Calculated properties

Co₂PtPd (space group #47), AFM, alternating (110) planes; PBE; electronic density of states near the Fermi level (within about 0.4 eV) 1.779 states/eV per atom; largest on-site spin moment 1.810 μB
α-NaS; r2SCAN; atomic volume 22.3 A^3/atom [experiment: NaS (R-3m): volume = 26.23 Å³/atom (diffraction)]
tetragonal In₂S₃; LDA; formation energy per atom -0.67 eV/atom [experiment: formation enthalpy = -85 kcal/mol, or -0.737 eV/atom (298 K)]
VSnS₄ (space group #65), external pressure of 1.5 GPa; r2SCAN; magnetic moment per atom 0.18 μB/atom
AsNbO4 (space group Cmmm); PBEsol; theoretical E_g (direct) 0.557 eV
NiS (space group #84); PBE (remark: doubtful); electronic density of states near the Fermi level (within about 0.4 eV) 0.409 states/eV per atom
MnCoPd₃Cu₃ (space group #25); PBEsol; electronic density of states near the Fermi level (within about 0.2 eV) 1.117 states/eV per atom; spin polarization around the Fermi energy -70.23 %; largest on-site spin moment 3.892 μB
ordered Sn₀.₅Ge₀.₅ (space group #166); MACE-MPA-0 (machine-learned potential); atomic volume 29.7 A^3/atom
In₂BSb₃ (space group #164), (112̄0) biaxial strain, ε = +1%; r2SCAN; strain along the (112̄0) plane normal -0.664 %
AuGa₃ (space group #38); PBEsol; atomic volume 17.5 A^3/atom
PbSrRu2O6 (space group Imm2); PW91 (remark: doubtful: it includes the strain energy of another functional's geometry); formation energy per atom -1.57 eV/atom
Mg₂LaTaO₆ (space group #12); HSE06; theoretical E_gap 4.54 eV
ScInAlN₃ (space group #44); PBEsol; atomic volume 10.8 A^3/atom
TiReS₂Se₂ (space group #187); r2SCAN; theoretical E_gap 0.00 eV
CrNbN₂ (space group #123); PBEsol (remark: without LO-TO splitting); top zone-centre optical mode 542 cm^-1
Y₂Mn₂O₃S₃ (space group #115); CHGNet 0.3.0 (machine-learned potential) (remark: without LO-TO splitting); top zone-centre optical mode 592 cm^-1
In2CTe (space group R3m), -1% biaxial strain in the (0001) plane; PBEsol; atomic volume 23.8 A^3/atom
Sr₃Ti₂SnO₉ (space group #123); PBEsol; atomic volume 12.4 A^3/atom
ordered Sn₀.₇₅Ge₀.₂₅O₂ (space group #12), (001)-plane biaxial strain: +3%, cell clamped out of plane; HSE06@PBE; theoretical E_gap 1.90 eV
ordered Ca₀.₅Sr₀.₅Hg (space group #225); PBEsol (remark: without LO-TO splitting); top zone-centre optical mode 151 cm^-1
HfGeO4 (space group I-4m2); LDA; formation energy per atom -2.91 eV/atom
WMoO6 (space group Amm2), +2% biaxial strain in the (001) plane; PBEsol; first-shell Mo bond distance (max.) 1.914 angstrom; strain along the (001) plane normal -1.834 %
Ta₂NbC₃ (space group #174); PBEsol; electronic density of states near the Fermi level (within about 0.2 eV) 0.613 states/eV per atom
SnSiGe2O8 (space group P-1), +0.5% biaxial strain in the (001) plane; r2SCAN; atomic volume 9.7 A^3/atom